When TiVZn₆ in P4/mmm is calculated with PET-MAD-S 1.6 (machine-learned potential), the elastic stiffness c44 is 80.49 GPa.
When NiOsPt₂ in P4/mmm is calculated with PET-OMat-S (machine-learned potential), the elastic stiffness c44 is 123.4 GPa, the νH is 0.319, the longitudinal sound velocity vl (polycrystalline) is 4.646 km s⁻¹, the transverse acoustic velocity vT in polycrystalline form is 2.393 km s⁻¹ and the elastic Debye temperature θD is 329.6 K.
We ran PET-OMat-S (machine-learned potential) on HfNiSi₂ in P4/mmm and found that its elastic stiffness c44 is 60.45 GPa, its νH is 0.322, its longitudinal sound velocity vl (polycrystalline) is 4.925 km s⁻¹, its transverse acoustic velocity vT in polycrystalline form is 2.522 km s⁻¹ and its elastic Debye temperature θD is 346.2 K.
We ran r2SCAN on PtSn in Pm3̄m (keeping the CoSn lattice) and found that its elastic stiffness c44 is 66.56 GPa and its νH is 0.466.
We ran PET-OMat-S (machine-learned potential) on C₅NbW₄ in I4/mmm and found that its elastic stiffness c44 is 48.66 GPa.
When Ge₂Pd₃Pt₂Si₃ in P3m1 is calculated with SevenNet-0 (machine-learned potential) (remark: doubtful: it relaxed to a cell whose proportions differ from the given one's by over 8%), the elastic stiffness c44 is 44.89 GPa and the νH is 0.442.
Experiment gives Cl3CsPb (Pm-3m) a C44 of 5.04 GPa (by ultrasound), a Poisson's ratio of 0.373 (cubic perovskite, 323 K, Hill average of single-crystal constants, pulse ultrasonic elastic constants), a longitudinal speed of sound of 2.594 km/s (cubic perovskite, single crystal, 323 K, isotropic Hill average from single-crystal elastic constants, ultrasonic pulse), a transverse speed of sound of 1.166 km/s (cubic perovskite, single crystal, 323 K, isotropic Hill average from single-crystal elastic constants, ultrasonic pulse) and a Debye temperature of 119 K (cubic perovskite, single crystal, 323 K, from elastic constants, isotropic Hill average from single-crystal elastic constants, ultrasonic pulse). When cubic Cl₃CsPb is calculated with RPBE, the elastic stiffness c44 is 5.72 GPa, the νH is 0.296, the longitudinal sound velocity vl (polycrystalline) is 2.850 km s⁻¹, the transverse acoustic velocity vT in polycrystalline form is 1.533 km s⁻¹ and the elastic Debye temperature θD is 148.9 K.
We ran MACE-MPA-0 (machine-learned potential) on Ge₄MoTi₃ in R3 and found that its elastic stiffness c44 is 56.45 GPa.
When ordered Hf₀.₅Zr₀.₅Ge₀.₅Si₀.₅O₄ in I4̄ is calculated with SevenNet-0+D3(BJ) (machine-learned potential), the elastic stiffness c44 is 79.16 GPa.
When Sc2O2Se in I4/mmm is calculated with MACE-MPA-0 (machine-learned potential), the elastic stiffness c44 is 4.15 GPa and the νH is 0.342.
We ran SevenNet-l3i5 (machine-learned potential) on AgInO in P4/mmm and found that its elastic stiffness c44 is 9.78 GPa, its νH is 0.387, its longitudinal sound velocity vl (polycrystalline) is 2.920 km s⁻¹, its transverse acoustic velocity vT in polycrystalline form is 1.252 km s⁻¹ and its elastic Debye temperature θD is 162.6 K.
We ran MACE-MPA-0 (machine-learned potential) on ordered Mg₀.₅Cd₀.₅Al₀.₅Ga₁.₅Se₄ in R3m and found that its elastic stiffness c44 is 17.18 GPa, its νH is 0.352, its longitudinal sound velocity vl (polycrystalline) is 4.138 km s⁻¹, its transverse acoustic velocity vT in polycrystalline form is 1.979 km s⁻¹ and its elastic Debye temperature θD is 231.2 K.
When CdSiSeTe2 in R3m is calculated with LDA, the elastic stiffness c44 is 9.80 GPa.
We ran PET-OMat-S (machine-learned potential) on NiPdRuSi₆ in P3m1 and found that its elastic stiffness c44 is 32.82 GPa.
We ran PET-OMAD-S (machine-learned potential) on C₂NbTaV in R3m and found that its elastic stiffness c44 is 92.53 GPa, its νH is 0.291, its longitudinal sound velocity vl (polycrystalline) is 6.196 km s⁻¹, its transverse acoustic velocity vT in polycrystalline form is 3.365 km s⁻¹ and its elastic Debye temperature θD is 492.2 K.
We ran MACE-MPA-0 (machine-learned potential) on NbMoCSi in P3m1 and found that its elastic stiffness c44 is 80.27 GPa, its νH is 0.358, its longitudinal sound velocity vl (polycrystalline) is 6.417 km s⁻¹, its transverse acoustic velocity vT in polycrystalline form is 3.018 km s⁻¹ and its elastic Debye temperature θD is 429.9 K.
When ordered Ge₀.₇₅Sn₀.₂₅ in P4̄m2 is calculated with PET-OMAD-S (machine-learned potential), the elastic stiffness c44 is 36.06 GPa, the νH is 0.278, the HV (empirical estimate) is 4.315 GPa, the longitudinal sound velocity vl (polycrystalline) is 4.131 km s⁻¹, the transverse acoustic velocity vT in polycrystalline form is 2.289 km s⁻¹ and the elastic Debye temperature θD is 257.5 K.
When Y2AsTe2S in P-3m1 is calculated with SevenNet-0 (machine-learned potential) (remark: doubtful: it relaxed to a cell whose proportions differ from the given one's by over 8%), the elastic stiffness c44 is 42.12 GPa, the νH is 0.345, the longitudinal sound velocity vl (polycrystalline) is 4.383 km s⁻¹, the transverse acoustic velocity vT in polycrystalline form is 2.131 km s⁻¹ and the elastic Debye temperature θD is 239.8 K.
When MoN₂Ti in P6̄m2 is calculated with PET-OMat-S (machine-learned potential), the elastic stiffness c44 is 141.8 GPa, the νH is 0.271, the longitudinal sound velocity vl (polycrystalline) is 8.317 km s⁻¹, the transverse acoustic velocity vT in polycrystalline form is 4.665 km s⁻¹ and the elastic Debye temperature θD is 722.7 K.
We ran PET-MAD-S 1.6 (machine-learned potential) on ordered Ta₀.₅Nb₀.₅C in P6̄ and found that its elastic stiffness c44 is 143.9 GPa.
We ran rigid-ion Morse (force field) on ordered Zr₀.₅Ti₀.₅O₂ in I4̄m2 and found that its elastic stiffness c44 is 52.73 GPa, its νH is 0.325, its longitudinal sound velocity vl (polycrystalline) is 8.250 km s⁻¹, its transverse acoustic velocity vT in polycrystalline form is 4.199 km s⁻¹ and its elastic Debye temperature θD is 597.1 K.
When ordered Ta₂.₅Nb₂.₅N₆ in P321 is calculated with MACE-MPA-0 (machine-learned potential), the elastic stiffness c44 is 164.9 GPa, the νH is 0.258, the longitudinal sound velocity vl (polycrystalline) is 6.990 km s⁻¹, the transverse acoustic velocity vT in polycrystalline form is 3.994 km s⁻¹ and the elastic Debye temperature θD is 589.2 K.
We ran MACE-MPA-0+D3(BJ) (machine-learned potential) on AsClMg₂ in P3m1 and found that its elastic stiffness c44 is 9.47 GPa.
When AlNi₂PTi₂ in R3m is calculated with PET-OMat-S+D3(BJ) (machine-learned potential), the elastic stiffness c44 is 87.58 GPa.